TiSnPtSe₆ [R3], at a pressure of 1 GPa
functional: r2SCAN+D3(BJ)
lattice constant a: 6.381 Å
lattice constant c: 17.61 Å
density: 6.701 g/cm³
mean distance to the nearest neighbour: 2.539 Å
mean distance from the Ti site to its 6 nearest neighbours: 2.577 Å

gamma-MgH₂ [Pbcn]
functional: r²SCAN
bulk modulus: 52 GPa
observed: bulk modulus 44 GPa (295 K)

MgCd₄S₃Te₂ [R3m], ε_[0001] = +3%, uniaxial
functional: MACE-MPA-0+D3(BJ) (machine-learned potential)
energy relative to the unstrained cell: 4.469 meV/atom
uniaxial stress, positive in tension: 1.714 GPa

MgZn₃Hg₂Te₆ [C2], (001) plane strained biaxially by +1.6%
functional: GGA-PBEsol
hole mass (harmonic mean over directions): 0.126 m_e
energy relative to the unstrained cell: 2.338 meV/atom
mean in-plane stress, positive in tension: 0.757 GPa

InB₃P₃As [Cm]
functional: HSE06
calculated smallest direct gap: 0.885 eV

Pt₃Cu₄ [R3m]
functional: optPBE-vdW
density of states within about 0.2 eV of the Fermi level: 0.495 states/eV per atom

Li2SrSe2 [P-3m1]
functional: RPA@r2SCAN
remark: doubtful: it includes the strain energy of another functional's geometry
formation energy: -1.81 eV/atom

HfZrCN [P4mm]
functional: r²SCAN
refractive index at 589 nm: 1.453
refractive index at 193 nm: 2.260
extinction coefficient at 193 nm: 1.755

RbCr₅S₈ [C2/m], (001) plane strained biaxially by +1.5%
functional: PBEsol+DMFT
calculated band gap: 0.99 eV

Ni2CuSn [Fm-3m], +1.5% shear strain between [110] and [001]
functional: HSEsol
density of states within about 0.2 eV of the Fermi level: 0.357 states/eV per atom
mean Fermi velocity: 9.283 10⁵ m/s
energy relative to the unstrained cell: 0.951 meV/atom
shear stress: 1.623 GPa

NpN [P6₃/mmc]
functional: GGA-PBEsol
bulk modulus: 158 GPa

Li₇Mn₅O₁₂ [P2/m], -3% biaxial strain in (100), no Poisson relaxation
functional: GGA-PBEsol
magnetic moment: 0.50 μB/atom

Na₃TaSeTe₃ [R3m]
functional: GGA-PBEsol
volume: 29.6 Å³/atom

C₁₈H₁₄O₂Se₂ [P1̄], +3% biaxial strain in (001), no Poisson relaxation
functional: rVV10
energy relative to the unstrained cell: 1.895 meV/atom
mean in-plane stress, positive in tension: 0.813 GPa

Mn₂Fe₃AlS₈ [R3̄m]
functional: HSE06
remark: doubtful
calculated band gap: 0.77 eV

Rb2TlAuH6 [Fm-3m]
functional: GGA-PBEsol
formation energy: -0.09 eV/atom